1. AgAuCu2Sn8 in I4/mmm: HSE06 (remark: without LO-TO splitting) ω_max(Γ) 146 cm⁻¹
2. TlCdRhBr6 in P312: PBEsol (remark: without LO-TO splitting) ω_max(Γ) 250 cm⁻¹
3. MgSe in R3m, +1.6% uniaxial strain along [1-100], other dimensions held: PBEsol (remark: without LO-TO splitting) ω_max(Γ) 301 cm⁻¹
4. BaSrHf2O6 in R3, +0.75% shear, axes [0001] and [11-20]: r²SCAN (remark: without LO-TO splitting) ω_max(Γ) 674 cm⁻¹
5. Hg6S3Se2Te in P3m1, lattice parameters set to Cd6S3Se2Te values: MACE-MPA-0 (machine-learned potential) (remark: without LO-TO splitting) ω_max(Γ) 248 cm⁻¹
6. KCd4Sb3 in P4/mmm: MACE-MPA-0 (machine-learned potential) (remark: without LO-TO splitting) ω_max(Γ) 133 cm⁻¹
7. InGa2P2As in I-4m2, under 1 GPa pressure: PET-MAD-S 1.6 (machine-learned potential) (remark: without LO-TO splitting) ω_max(Γ) 349 cm⁻¹
8. AgCNS in R3m: r²SCAN (remark: without LO-TO splitting) ω_max(Γ) 2204 cm⁻¹; vs experiment: AgCNS (C2/c): highest zone-centre phonon 2150 cm⁻¹ (powder, Raman)